{"formula": "manganese tungstate", "sg": "P2/c, No. 13", "xc": "r²SCAN+D4", "Mn spin moment [Bohr magnetons]": 4.07, "experimental value": "ordered moment 4.6 μB (for Mn, at a low temperature, by neutron powder diffraction, on a polycrystal)"}
{"formula": "Na2MnGe2Se6", "sg": "I4/mcm", "xc": "optB88-vdW", "Mn spin moment [Bohr magnetons]": 4.11}
{"formula": "Sm2Mn3Sb4S12", "sg": "C2/m, No. 12", "xc": "HSEsol", "remark": "4f moments left out", "Mn spin moment [Bohr magnetons]": 4.31}
{"formula": "half-Heusler MnNiSb", "xc": "B3LYP", "Mn spin moment [Bohr magnetons]": 4.10, "Ni spin moment [Bohr magnetons]": 0.07, "experimental value": "ordered moment 3.85 μB (half-Heusler, for Mn, spin moment only, XMCD sum rules), ordered moment 0.19 μB (for Ni, 15 K, polarized neutron scattering)"}
{"formula": "sodium manganese trifluoride", "sg": "Pnma, No. 62", "xc": "BLYP", "Mn spin moment [Bohr magnetons]": 4.16}
{"formula": "crednerite CuMnO2", "xc": "rev-vdW-DF2", "Mn spin moment [Bohr magnetons]": 3.09, "experimental value": "ordered moment 3.03 μB (for Mn, 4 K, neutron powder diffraction)"}
{"formula": "manganese metagermanate", "sg": "Pbca, No. 61", "xc": "HSE06+D3", "remark": "D3 may have made this false", "Mn spin moment [Bohr magnetons]": 4.19, "experimental value": "ordered moment 4.27 μB (orthorhombic, for Mn, 1.1 K, Mn II site)"}
{"formula": "α-manganese(II) sulfide", "sg": "Fm-3m, No. 225", "xc": "B3LYP", "Mn spin moment [Bohr magnetons]": 4.41, "experimental value": "ordered moment 5 μB (α, for Mn, low temperature, neutron diffraction)"}
{"formula": "B20 manganese monosilicide", "sg": "P2_13, No. 198", "xc": "B3LYP", "Mn spin moment [Bohr magnetons]": 3.16, "experimental value": "ordered moment 0.4 μB (cubic B20, for Mn, helimagnetic ordered state)"}
{"formula": "barium manganese fluoride", "sg": "Cmc2_1, No. 36", "xc": "B3LYP", "Mn spin moment [Bohr magnetons]": 4.21, "experimental value": "ordered moment 4.8 μB (for Mn, neutron diffraction)"}
{"formula": "galaxite (manganese aluminate)", "xc": "revPBE", "Mn spin moment [Bohr magnetons]": 3.91, "experimental value": "ordered moment 3.3 μB (spinel, for Mn, neutron diffraction)"}
{"formula": "ZnMn2O4", "sg": "I41/amd", "xc": "vdW-DF2", "Mn spin moment [Bohr magnetons]": 3.13}
{"formula": "Heusler Ru2MnGa", "sg": "Fm-3m", "xc": "HSE", "Mn spin moment [Bohr magnetons]": 3.62}
{"formula": "iseite (Mn2Mo3O8)", "xc": "revTPSS", "Mn spin moment [Bohr magnetons]": 3.94, "Mo spin moment [Bohr magnetons]": 0.01, "experimental value": "ordered moment 4.2 μB (for Mn, with the two Mn sites' moments constrained to be equal, at 2 K, by neutron diffraction, on a powder)"}
{"formula": "jacobsite (manganese ferrite)", "xc": "optB88-vdW", "Mn spin moment [Bohr magnetons]": 3.03, "Fe spin moment [Bohr magnetons]": 3.58, "experimental value": "ordered moment 4.6 μB (spinel, for Mn, 4.2 K, tetrahedral A-site average, about 81% Mn, rest Fe, neutron diffraction), ordered moment 4.6 μB (spinel, powder, for Fe, 4.2 K, mean over octahedral B site, mostly Fe, some Mn, neutron diffraction)"}
{"formula": "Heusler Cu2MnIn", "xc": "B3LYP", "Mn spin moment [Bohr magnetons]": 4.24}
{"formula": "MnI2", "sg": "P-3m1", "xc": "BEEF-vdW", "Mn spin moment [Bohr magnetons]": 4.50, "experimental value": "ordered moment 4.6 μB (trigonal, for Mn, 1.3 K)"}
{"formula": "rock-salt manganese(II) oxide", "sg": "Fm-3m, No. 225", "xc": "GGA-PBE", "Mn spin moment [Bohr magnetons]": 4.04, "experimental value": "ordered moment 5 μB (for Mn, neutron diffraction)"}
{"formula": "Mn3Si", "sg": "Fm-3m", "xc": "optB88-vdW", "Mn spin moment [Bohr magnetons]": 2.16, "experimental value": "ordered moment 0.19 μB (DO3, for Mn, A,C site)"}
{"formula": "spinel manganese thiochromite", "xc": "LAK", "Mn spin moment [Bohr magnetons]": 4.24, "Cr spin moment [Bohr magnetons]": 2.83, "experimental value": "ordered moment 4.7 μB (for Mn, at 4.2 K, by neutron diffraction), ordered moment 3 μB (powder, for Cr, 4.2 K, neutron diffraction)"}
{"formula": "MnB4", "sg": "P21/c", "xc": "AM05", "Mn spin moment [Bohr magnetons]": 0.00}
{"formula": "Heusler Rh2MnGe", "xc": "GGA-PBEsol", "Mn spin moment [Bohr magnetons]": 3.42}
{"formula": "BaMnO3", "sg": "P63mc", "xc": "LDA", "Mn spin moment [Bohr magnetons]": 1.96, "experimental value": "BaMnO3 (hexagonal, P63/mmc): ordered moment 3 μB (for Mn, 1.8 K)"}
{"formula": "spinel MnV2O4", "xc": "RPBE", "Mn spin moment [Bohr magnetons]": 3.80, "V spin moment [Bohr magnetons]": 1.43, "experimental value": "ordered moment 4.2 μB (for Mn, roughly, at 5 K, by neutron diffraction, on a powder), ordered moment 1.3 μB (for V, roughly, at 5 K, by neutron diffraction, on a powder)"}